First-principles data

formula & symmetry & system & functional & V/N [Å3/atom] & experimental value \\
\hline
silver sulfide (Ag$_2$S) & #12 & - & rVV10 & 20.3 & Ag2S (P21/c): volume 17.97 Å³/atom (diffraction) \\
In3GaAlP5 & Cm & - & TM & 23.1 & - \\
cubic lanthanum ferrite & #221 & - & r2SCAN+rVV10 & 11.6 & LaFeO3 (Pnma): volume 12.10 Å³/atom (50 K, diffraction) \\
HfNF & #166 & - & r2SCAN+rVV10+SOC & 11.4 & - \\
Cs$_2$MgPbS$_4$ & #121 & - & PBEsol+D3 & 28.5 & - \\
V$_2$In$_3$ & #12 & - & HSE12 & 18.9 & - \\
LaLuScMg$_3$ & #139 & - & MACE-MPA-0 (machine-learned potential) & 26.7 & - \\
Ti$_2$RhAl$_3$ & #156 & - & hybrid DFT (HSE06) & 15.9 & - \\
AuBiOS & #67 & - & hybrid DFT (HSE06) & 18.4 & - \\
FeNi3 & I4/mmm & - & DFT (r2SCAN) & 10.8 & FeNi3 (Pm-3m): volume 11.14 Å³/atom (diffraction) \\
RuNi & #166 & - & CHGNet 0.3.0 (machine-learned potential) & 12.6 & - \\
LaAgInGa$_2$ & #5 & - & OFR2 & 21.7 & - \\
Ag2CO3 & P21/m & - & HSEsol & 12.5 & volume 12.57 Å³/atom (diffraction) \\
CsLiCdTeSe & C2221 & - & DFT-LDA & 28.3 & - \\
TiAgAl$_2$ & #99 & - & DFT (PBEsol) & 16.1 & - \\
KGeH3 & P21/m & - & r2SCAN+D3(BJ)-ATM & 16.2 & - \\
YLu$_3$Sb$_2$S$_2$ & #8 & - & DFT (PBEsol) & 23.0 & - \\
ZrTiSi & I4/mmm & +1.2% biaxial strain in the (001) plane & DFT (r2SCAN) & 17.9 & - \\
Ti$_2$CuGe & #123 & -0.5% equibiaxial strain in (001) & HSEsol & 14.3 & - \\
copper(I) dicyanamide (CuC$_2$N$_3$) & #63 & - & HSE06+D3 & 14.5 & - \\
AuCuAl & #156 & - & hybrid DFT (HSE06) & 14.8 & - \\
Sc2Se3 & Pnma & +1.5% biaxial strain in the (001) plane & DFT (r2SCAN) & 21.6 & - \\
MgIn$_2$GeN$_4$ & #121 & - & HSE12 & 13.4 & - \\
Cd$_7$Sn$_3$ & #12 & - & hybrid DFT (HSE06) & 24.1 & - \\